Computed values

EuSi3Zn3 (P63/mmc) / PBE+U / volume per atom: 21.1 Å³ per atom
MoSeS (P-3m1), -1% uniaxial strain along [11-20] / PET-MAD-S 1.6+D3(BJ) (machine-learned potential) / volume per atom: 19.0 Å³ per atom
Pb2Cd2SnTe5 (R3m), +1.5% biaxial strain in the (0001) plane / PET-OMat-S (machine-learned potential) / volume per atom: 32.7 Å³ per atom
Mg2O5Zn3 (R3m) / MACE-MPA-0 (machine-learned potential) / volume per atom: 12.3 Å³ per atom
WZrN2 (P63/mmc) / PBE / volume per atom: 11.3 Å³ per atom
wurtzite indium monoantimonide, -1% biaxial strain in the (0001) plane / PET-OMAD-S (machine-learned potential) / volume per atom: 34.1 Å³ per atom; vs lab value: unstrained InSb (F-43m): volume = 33.85 Å³/atom (diffraction)
N4OSSi2Ti2 (Cm), -1% biaxial strain in the (001) plane / MACE-MPA-0+D3(BJ) (machine-learned potential) / volume per atom: 12.8 Å³ per atom
CdHgS8Zn6 (P3m1) / PET-MAD-S 1.6 (machine-learned potential) / volume per atom: 21.0 Å³ per atom
MoS4Ti (Cmmm) / PBE / volume per atom: 19.3 Å³ per atom
FeB-type titanium monosilicide, at 2 GPa / PET-OMat-S (machine-learned potential) / volume per atom: 14.7 Å³ per atom
ZnGaPS (R3m) / WC / volume per atom: 19.9 Å³ per atom
Li4NH (lithium nitride hydride) (I41/a), +1% biaxial strain in the (100) plane / PBEsol / volume per atom: 9.5 Å³ per atom; vs lab value: unstrained Li4NH (I41/a): volume = 9.79 Å³/atom (293 K, diffraction)